{"formula": "Zr₄CAs₄(100) surface", "sg": "I4/mmm, No. 139", "case": "film 9.3 angstroms in thickness", "xc": "DFT-PBEsol", "ionization energy [eV]": 4.50}
{"formula": "2H-SiC", "xc": "DFT-PBEsol", "theoretical widest gap near the Fermi level [eV]": 2.203, "theoretical gap between filled and empty levels [eV]": 2.203, "experiment": "band gap 3.33 eV (2H, indirect)"}
{"formula": "eta2-CuAl", "case": "copper-site zinc (Zn_Cu) (site 2 of 3), 6.67% Zn-doped", "xc": "DFT-r2SCAN", "lattice constant a [Å]": 11.99, "lattice constant b [Å]": 4.077, "lattice constant c [Å]": 6.891, "mean distance from the doped site to its 11 nearest neighbours [Å]": 2.614, "change in volume per atom [%]": 0.912}
{"formula": "1T-HfS2", "sg": "P-3m1", "case": "sheet, 3 layers", "xc": "r²SCAN+D3(BJ)", "ionization energy [eV]": 6.68}
{"formula": "Ga₈HfNa(010) surface", "sg": "C2/m, No. 12", "case": "film 9.0 angstroms in thickness", "xc": "DFT-PBEsol", "density of states within about 0.2 eV of the Fermi level [states/eV per atom]": 0.382}
{"formula": "Sn₂Ge₃", "sg": "Cm, No. 8", "case": "germanium-site arsenic (As_Ge) (site 6 of 6), substitution level 1/18", "xc": "DFT-r2SCAN", "density of states within about 0.4 eV of the Fermi level [states/eV per atom]": 0.122}
{"formula": "Ca2Cu6P5", "sg": "I4/mmm", "case": "Te substituting for P (site 1 of 3), 20% Te", "xc": "DFT-PBEsol", "density of states within about 0.4 eV of the Fermi level [states/eV per atom]": 0.292}
{"formula": "Si₅CGe₄(11-20) surface", "sg": "R3m, No. 160", "case": "film 5.6 angstroms in thickness", "xc": "DFT-PBEsol", "work function [eV]": 4.70}
{"formula": "In₂SeS", "sg": "P6₃mc, No. 186", "case": "nanosheet, 2-layer-thick film", "xc": "DFT-r2SCAN", "hole mass (harmonic mean over directions) [m_e]": 3.538}
{"formula": "ZnS", "sg": "Cm, No. 8", "case": "neutral missing zinc atom (v_Zn) (site 5 of 5), 30-atom supercell", "xc": "DFT (LDA)", "remark": "doubtful", "net spin moment of the cell [μB]": 0.449, "largest spin moment on one atom [μB]": 0.057}
{"formula": "Nb₂Ta₄CN₅", "sg": "Pm, No. 6", "case": "neutral missing niobium atom (v_Nb) (6-fold site), 24-atom supercell, referenced to the pure elements", "xc": "SevenNet-0 (machine-learned potential)", "defect formation energy [eV]": 3.20}
{"formula": "Si₂CGe", "sg": "R3m, No. 160", "xc": "DFT-PBE", "volume [Å³/atom]": 15.4}
{"formula": "Bi2Te2S", "sg": "R-3m", "case": "sheet, 2 layers", "xc": "PBE+D3(BJ)", "electron affinity [eV]": 4.52}
{"formula": "MoTaS₃Se", "sg": "P3m1, No. 156", "case": "neutral antisite sulfur on the tantalum sublattice (S_Ta), 24-atom supercell, referenced to the pure elements", "xc": "DFT-PBEsol", "remark": "doubtful: it includes the strain energy of another functional's geometry", "defect formation energy [eV]": 4.31}
{"formula": "MoW₂TaN₄", "sg": "P3m1, No. 156", "xc": "DFT-PBE", "elastic constant C33 [GPa]": 732.9, "elastic constant C44 [GPa]": 213.5}
{"formula": "TiO₂", "case": "(001) slab, about 9 Å thick, with sulfur in place of the outermost oxygen", "xc": "DFT-PBEsol", "electron affinity [eV]": 5.20}
{"formula": "OsSbSe(001) surface", "sg": "P2₁/c, No. 14", "case": "film 11.8 angstroms in thickness", "xc": "DFT-PBEsol", "surface energy [J/m2]": 1.32}
{"formula": "alpha-Ti", "xc": "CHGNet 0.3.0 (machine-learned potential)", "volume [Å³/atom]": 17.4, "experiment": "volume 17.66 Å³/atom (diffraction)"}
{"formula": "Mo₂SSe₃", "sg": "P3m1, No. 156", "case": "neutral missing selenium atom (v_Se) (site 1 of 3), 24-atom supercell, referenced to the pure elements", "xc": "DFT (LDA)", "remark": "doubtful: it includes the strain energy of another functional's geometry", "defect formation energy [eV]": 3.14}
{"formula": "Zn₂GeSiN₄", "sg": "Pc, No. 7", "xc": "DFT-PBE", "hole mass (harmonic mean over directions) [m_e]": 1.099}
{"formula": "MnNi2Si", "sg": "Fm-3m", "case": "(110) surface, 8.1 Å film", "xc": "PET-OMat-S (machine-learned potential)", "surface energy [J/m2]": 1.52}
{"formula": "Al", "case": "(001) slab, about 10 Å thick, with silver in place of the outermost aluminum", "xc": "DFT (LDA)", "remark": "doubtful", "density of states within about 0.2 eV of the Fermi level [states/eV per atom]": 0.436}
{"formula": "PbAl₅Ba₅", "sg": "P-6m2, No. 187", "case": "barium-site lanthanum (La_Ba) (5-fold site), substitution level 1/15", "xc": "r²SCAN+rVV10", "remark": "doubtful: it includes the strain energy of another functional's geometry", "substitution energy [eV]": -0.28}
{"formula": "FeMgO₂(11-20) surface", "sg": "R-3m, No. 166", "case": "film 5.9 angstroms in thickness", "xc": "DFT-PBEsol", "largest spin moment on one atom [μB]": 3.525}